Calculated properties

r²SCAN predicts that TiSiC2 (P63mc, No. 186) (-3% biaxial strain in the (0001) plane) has a calculated band gap of 0.9 eV.

HSE06@PBE predicts that BiSb3Se2Te4 (Cm, No. 8) (+0.75% uniaxial strain along [010]) (remark: doubtful: the step to a band edge, which was taken from another method's bands, may not hold here) has a calculated band gap of 0.0 eV.

HSE06 gives a two-dimensional (2D) nanosheet of GeP (+0.75% biaxial strain in its plane) a calculated band gap of 2.4 eV.

rev-vdW-DF2 gives GaInBN3 (Cmcm, No. 63) a calculated band gap of 0.7 eV.

SCAN gives CdMg4O5 (I-4m2, No. 119) (-2.4% biaxial strain in the (001) plane) a calculated band gap of 2.3 eV.

PBE gives Nb8C3N5 (Pmmm, No. 47) (+1% biaxial strain in the (001) plane) a calculated band gap of 0.0 eV.

LDA gives GeSi7 (R3m, No. 160) (-1% biaxial strain in the (0001) plane) a calculated band gap of 0.3 eV.

PBEsol gives YFeNi4Se8 (F-43m, No. 216) (at 4.5 GPa) a calculated band gap of 0.0 eV.

HSEsol gives Cu2ZnSnS4 (I-4, No. 82) a calculated band gap of 1.2 eV.

optB88-vdW gives hcp Cu (P63/mmc) a calculated band gap of 0.0 eV. In the lab, Cu (Fm-3m) shows a band gap of 0 eV (a metal, no gap).

r²SCAN predicts that K4PbO4 (P-1, No. 2) (at 1.5 GPa) has a calculated band gap of 2.2 eV.

HSE06 predicts that HfZrSSe3 (P3m1, No. 156) has a calculated band gap of 0.9 eV.

r²SCAN predicts that CaTiO2F2 (R3m, No. 160) has a calculated band gap of 3.2 eV.

r2SCAN+D3(BJ)-ATM predicts that cubic Ba2BiTaO6 has a calculated band gap of 3.0 eV. Measurements on Ba2BiTaO6 (R-3) find a band gap of 3.2 eV (film, 40 nm, optical absorption).

HSE03 predicts that Ba2MnHgS4 (P4/mmm, No. 123) (spins alternating (100) planes) has a calculated band gap of 0.0 eV.

HSE06 gives orthorhombic perovskite BaTiO3 (+1.5% uniaxial strain along [100]) a calculated band gap of 3.6 eV. In experiments on unstrained BaTiO3 (tetragonal perovskite), the band gap is 3.2 eV (approximate value).

B3LYP gives chalcopyrite CuInSe2 (I-42d, No. 122) a calculated band gap of 0.9 eV. Experiment gives CuInSe2 (I-42d) a band gap of 1.02 eV (chalcopyrite).

LDA predicts that Hf2WTaO8 (Cmmm, No. 65) (-3% biaxial strain in the (001) plane) has a calculated band gap of 0.0 eV.

GW (G₀W₀@PBEsol) predicts that inverse perovskite LiSrH3 has a calculated band gap of 3.5 eV.

HSE06@PBE gives W2S3Se (P21/m, No. 11) a calculated band gap of 1.4 eV.

HSE06 predicts that As4OSe4Te (Cm, No. 8) (remark: doubtful: the step to a band edge, which was taken from another method's bands, may not hold here) has a calculated band gap of 0.0 eV.

LDA predicts that B2NP (P-3m1, No. 164) has a calculated band gap of 0.0 eV.

HSE06@PBE predicts that GaAlO3 (R3m, No. 160) (+0.8% biaxial strain in the (11-20) plane) has a calculated band gap of 4.6 eV. In experiments on GaAlO3 (alloy, R-3c), the band gap is 6.45 eV (film, XPS energy-loss onset).

r²SCAN predicts that Fe4Pt (R-3m, No. 166) has a calculated band gap of 0.0 eV.

r2SCAN+rVV10 gives ilmenite-type SnTiO3 (R-3) a calculated band gap of 1.3 eV. In the lab, it shows a band gap of 1.82 eV (powder, diffuse reflectance).

GLLB-SC gives MgPb2Se2Te (Imm2, No. 44) (-0.75% biaxial strain in the (010) plane) a calculated band gap of 1.3 eV.

PBE0@PBE predicts that Ga7AlP3As5 (Cm, No. 8) (+1.6% biaxial strain in the (001) plane, other dimensions held) has a calculated band gap of 2.2 eV.

PBE+D3 gives InGa3Se3S (P3m1, No. 156) (at 4 GPa) a calculated band gap of 0.8 eV.

PBEsol predicts that YInN2 (R-3m) (at 3 GPa) has a calculated band gap of 1.8 eV.

r²SCAN predicts that TiSi2O6 (C222, No. 21) (+1.5% biaxial strain in the (001) plane, other dimensions held) has a calculated band gap of 4.4 eV.

HSE06 gives Nb2SSe3 (P3m1, No. 156) a calculated band gap of 0.0 eV.

PBEsol gives Fe2HgCd (Fm-3m, No. 225) (remark: not the ground state) a calculated band gap of 0.0 eV.